Simulation summary

1. Br3 Cl1 F2 Sn1 Tl2 (Cm): rev-vdW-DF2 energy of mixing from Tl2SnF2Cl4 and Tl2SnF2Br4 in the C2/m structure 0.320 meV/atom
2. Au1 Pd6 Sn1 (P-6m2): BLYP density of states within about 0.4 eV of the Fermi level 0.959 states/eV per atom
3. LaNi4Au (P-6m2), neutral Ni vacancy (8-fold site), 36-atom cell: PBEsol density of states within about 0.4 eV of the Fermi level 1.048 states/eV per atom, spin polarisation near the Fermi level -20.66 %, largest spin moment on one atom 0.273 μB
4. In1 Pd1 Ti1 (P-62m), (10-10) surface plane, slab thickness = 17.6 Å: r2SCAN calculated band gap 0.00 eV
5. As2 La1 Mg2, (10-11)-cut slab, ~10 Å thick, indexed on the ordered crystal's axes, outermost As replaced by Bi: HSE06 density of states within about 0.2 eV of the Fermi level 0.481 states/eV per atom
6. Hf1 Mo1 S2 Se1 Te1 (Imm2): r2SCAN density of states within about 0.4 eV of the Fermi level 0.537 states/eV per atom, energy of mixing from Hf2S2TeSe and Mo2S2TeSe in the Imm2 structure 102.4 meV/atom
7. C2 Co6 Ga1 Mg1 (Fm-3m), neutral carbon vacancy (V(C)), periodic cell with 40 atoms: N12 density of states within about 0.4 eV of the Fermi level 0.987 states/eV per atom, spin polarisation near the Fermi level -26.63 %, net spin moment of the cell 8.249 μB, largest spin moment on one atom 0.538 μB
8. ordered In0.375Ga0.625Sb (P-4m2), cadmium on the indium site (Cd(In)) (site 2 of 2), 1-in-6 replacement: HSE06 calculated widest gap near the Fermi level 0.283 eV, calculated gap between filled and empty levels 0.000 eV
9. Sn2GeSi2 (P1), P substituting for Sn (site 2 of 4), 1 in 12: HSE06 (remark: doubtful: it includes the strain energy of another functional's geometry) substitution energy 0.58 eV
10. Al1 Co2 Cu5 (R-3m): SevenNet-l3i5 (machine-learned potential) elastic constant C44 42.92 GPa, Poisson's ratio (Hill average) 0.367
11. ZnHgV2O7 (C2): PBEsol+U calculated band gap 2.27 eV
12. Co1 Si1 Ti1 (P4/nmm), neutral cobalt vacancy (V(Co)), periodic cell with 24 atoms: r2SCAN density of states within about 0.4 eV of the Fermi level 0.673 states/eV per atom
13. NaP (P212121): HSE06 volume 21.3 Å³/atom [lab value: volume = 21.60 Å³/atom (diffraction)]
14. Cr2 N6 Nb1 Ti3 (P3m1), molybdenum on the niobium site (Mo(Nb)), 1-in-4 replacement: HISS net spin moment of the cell 20 μB, largest spin moment on one atom 2.605 μB
15. Hf1 S6 Ta1 Zr1 (P312), neutral oxygen interstitial (O(i)), 27-site supercell, all Δμ = 0 relative to the elemental phases: HSE06+D3(BJ) (remark: doubtful: it includes the strain energy of another functional's geometry) formation energy -1.70 eV
16. Br3 Cs1 Ni1 (P6_3/mmc): r2SCAN volume 31.1 Å³/atom [lab value: volume = 29.66 Å³/atom (100 K, diffraction)]
17. ordered MgS0.25Te0.75 (Cm): r2SCAN volume 30.7 Å³/atom
18. Cl4 Ga1 O1 Ta1 (C2): r2SCAN+rVV10 hole mass (harmonic mean over directions) 0.792 m_e
19. Al3 Co2 Nb1 (P4/mmm), (110) surface plane, slab thickness = 8.0 Å: LDA density of states within about 0.2 eV of the Fermi level 0.826 states/eV per atom
20. Al2 Cu4 Zr3 (C2/m), (001) surface plane, slab thickness = 14.1 Å: r2SCAN mean distance to the nearest neighbour 2.524 Å, distance between the film's outermost nuclei 11.87 Å, shortest distance between two atoms 2.374 Å
21. Bi2 Ca1 Sn2 (R-3m), (0001) surface plane, slab thickness = 8.9 Å: r2SCAN mean distance to the nearest neighbour 3.100 Å, distance between the film's outermost nuclei 7.104 Å, shortest distance between two atoms 3.053 Å
22. Mg2 S7 Se2 Te1 Zn8 (Pm): SevenNet-l3i5 (machine-learned potential) bulk modulus 60 GPa
23. ScPd9Ag2 (P4/mmm), Cd substituting for Ag, 1 in 8: r2SCAN substitution energy -1.04 eV
24. ordered Ta0.25Nb0.75Ru (P4/mmm), (110) surface plane, slab thickness = 10.7 Å: HSE12s (remark: doubtful: it includes the strain energy of another functional's geometry) surface energy 2.59 J/m2